First-principles data

Ni3Sn4 [C2/m], +0.8% biaxial strain in the (010) plane | PBE | volume: 18.9 Å3/atom [expt.: unstrained Ni3Sn4 (C2/m): volume = 17.86 Å³/atom (diffraction)]
NaInW2O8 [P2] | PBEsol | volume: 12.2 Å3/atom [expt.: NaInW2O8 (P2/c): volume = 12.27 Å³/atom (diffraction)]
B2 TaRu [Pm-3m] | PBE | volume: 15.9 Å3/atom [expt.: volume = 16.19 Å³/atom (diffraction)]
CuSbS2O8 [Pm] | PBE | volume: 14.0 Å3/atom
PdZn3 [P-6m2] | CHGNet 0.3.0 (machine-learned potential) (remark: doubtful: it relaxed to a cell whose proportions differ from the given one's by over 8%) | volume: 15.1 Å3/atom
L12 Ag3Mg | PET-MAD-S 1.6 (machine-learned potential) | volume: 17.6 Å3/atom [expt.: volume = 17.34 Å³/atom (diffraction)]
BiSb3SeTe5 [R3m] | PBE+D3(BJ) | volume: 31.1 Å3/atom
Cl6NbTi [Fm-3m], under an applied pressure of 2 GPa | PET-OMAD-S (machine-learned potential) | volume: 26.2 Å3/atom
MoSeTe [P-3m1] | r²SCAN+D3(BJ) | volume: 22.9 Å3/atom
O3PbZr [Amm2] | LAK | volume: 15.1 Å3/atom [expt.: volume = 14.36 Å³/atom (diffraction)]
GeSi [Amm2], biaxial ε∥ = +2.4%, (100) plane | PET-MAD-S 1.6 (machine-learned potential) | volume: 22.2 Å3/atom
CaCuOS [Pmmm] | SevenNet-l3i5 (machine-learned potential) | volume: 16.3 Å3/atom
SnNF [F-43m] | r2SCAN | volume: 11.9 Å3/atom
PbSeSn2Te2 [P3m1] | LDA | volume: 29.3 Å3/atom
TiW6 [Fmmm] | EAM (force field) | volume: 16.1 Å3/atom
Al2As2GaP [P3m1], biaxial ε∥ = +2%, (0001) plane | WC | volume: 22.8 Å3/atom
MoN2W [Imm2], -1% uniaxial deformation along [100] | PBEsol | volume: 9.8 Å3/atom
β-AlNi, -1% uniaxial deformation along [111] | PET-OMAD-S (machine-learned potential) | volume: 11.7 Å3/atom [expt.: unstrained AlNi (Pm-3m): volume = 11.96 Å³/atom (diffraction)]
MgZnF4 [Cmmm] | PBE+D4 | volume: 11.8 Å3/atom
PtRb2S2 [Immm], biaxial ε∥ = +1.5%, (001) plane | PET-OMAD-S (machine-learned potential) | volume: 26.2 Å3/atom [expt.: unstrained PtRb2S2 (Immm): volume = 26.33 Å³/atom (diffraction)]
GaS [R-3m] | vdW-DF-cx | volume: 21.5 Å3/atom [expt.: GaS (P63/mmc): volume = 21.57 Å³/atom (diffraction)]
Al4O5 [Cmcm] | PBEsol | volume: 10.3 Å3/atom
CoFe3MnPd3 [P-4m2] | PBEsol | volume: 13.0 Å3/atom
La2Ni8ZnGa [P-6m2] | MACE-MPA-0 (machine-learned potential) | volume: 15.0 Å3/atom
B1 AsLa, +1% uniaxial deformation along [110] | optB88-vdW | volume: 30.1 Å3/atom [expt.: unstrained AsLa (Fm-3m): volume = 28.72 Å³/atom (diffraction)]
CuZn2GaS4 [I-42m], +0.75% uniaxial strain along [001] | PET-OMat-S (machine-learned potential) | volume: 19.7 Å3/atom [expt.: unstrained CuZn2GaS4 (I-42m): volume = 19.03 Å³/atom (299 K, diffraction)]
Br2CdGeO2 [Pmm2], under an applied pressure of 3 GPa | PBE+D3(BJ) | volume: 17.8 Å3/atom
SnTh [Pm-3m] | r2SCAN | volume: 29.2 Å3/atom
HfN3VZr [P3m1] | PBE+D3(BJ) (remark: doubtful) | volume: 10.6 Å3/atom
GeSi2 [P-3m1], -1.2% uniaxial deformation along [1-100] | PET-MAD-S 1.6 (machine-learned potential) | volume: 20.8 Å3/atom
LiMnO4Ta [P4322] | PBE+U | volume: 12.1 Å3/atom
BaAlSi [P-6m2] | AM05 | volume: 27.0 Å3/atom